First-principles data

Crystal & Space group & expt. & Method & Remark & Theoretical band gap [eV] \\
\hline
MnB4 & P6_3/mmc & - & r²SCAN & - & 0.00 \\
ZnGa2GeO6 & R3 & - & HSE & - & 4.12 \\
AgGa2P5 & I-42m & - & HSE06+D3 & - & 1.62 \\
CsTlAg2Mn6Te8 & Pmc2_1 & - & HSE & - & 1.97 \\
cubic Y2O3 & Ia-3 & band gap = 5.6 eV (approximate) & an optimally tuned hybrid with spin-orbit coupling & - & 6.54 \\
In16O17 & Amm2 & - & HSE & - & 1.10 \\
Sn3SeS2 & Pnma & - & HSE & - & 1.07 \\
G-type Nd2Si2O7 & - & - & HSE & 4f levels left out & 6.92 \\
LiBaGa3N4 & P2/m & - & HSE & - & 2.38 \\
Mg5In & Cmcm & - & optB86b-vdW & - & 0.00 \\
Ta2O3Cl3 & P4/mmm & - & HSE & - & 1.77 \\
MgAs2Te4 & R-3m & - & HSE & - & 0.81 \\
PtHfO4 & P2/m & - & HSE & - & 2.31 \\
ZrTaN & P4/nmm & - & r²SCAN & - & 0.00 \\
SrGe2O5 & Cmce & - & HSE & - & 4.12 \\
RuWN2 & P6_3/mmc & - & HSE & - & 0.00 \\
FeCo4Ir & P4/mmm & - & r²SCAN & - & 0.00 \\
Cu5MgGe2O8 & C2/m & - & HSE & - & 2.20 \\
KLiSn2Te3 & P6_3mc & - & r2SCANh & - & 1.65 \\
Rb2Se5 & P2_12_12_1 & - & r2SCAN+rVV10 & - & 1.08 \\
Ca3MgB8O16 & Pc & - & HSE & - & 7.55 \\
Hg2W3MoSe6S2 & P-3m1 & - & HSE & - & 0.67 \\
Bi14O20(SO4) & Cm & - & HSE & - & 4.04 \\
LaMgZnNbN4 & P1 & - & HSE & - & 2.98 \\
Ga3O3N & P6_3/m & - & HSE & - & 1.47 \\
Sr4Sb2Se & Pbam & - & HSE & - & 1.01 \\
MnSc4Zr3N8 & R-3m & - & r²SCAN & - & 0.00 \\
GaSbTe & Pnma & - & rev-vdW-DF2 & - & 0.13 \\
Hg3Zn4Se7 & P63 & - & HSE & - & 1.19 \\
CsBaBi & Pnma & - & r²SCAN & - & 1.19 \\
BeZnAs2 & Pca2_1 & - & HSEsol & - & 0.84 \\
Al2SiO5 & Imm2 & Al2SiO5 (Pnma): band gap = 9.1 eV (single crystal, XPS valence edge plus core-level electron energy loss onset) & r²SCAN & - & 6.16 \\